DFT results

mBJ run on tetragonal strontium aluminum zirconium oxide (SrAl2ZrO6) (I-42m), at a pressure of 10 GPa finished: calculated energy gap = 3.91 eV
PBE0@PBE run on cubic LaAlO3 (Pm-3m), +1.5% uniaxial strain along [110] finished: calculated energy gap = 5.70 eV; vs lab value: unstrained LaAlO3 (perovskite, R-3c): band gap 5.6 eV
GW (G₀W₀@PBEsol) run on orthorhombic ordered W0.5Mo0.5Se2 (Pmma), under biaxial strain of +3% in the (100) plane finished: calculated energy gap = 1.06 eV; vs lab value: W0.5Mo0.5Se2 (monolayer, P63/mmc): optical gap 1.57 eV (monolayer, 300 K, photoluminescence)
LDA run on orthorhombic gold scandium fluoride (AuScF4) (Cmmm), at a pressure of 1 GPa finished: calculated energy gap = 0.60 eV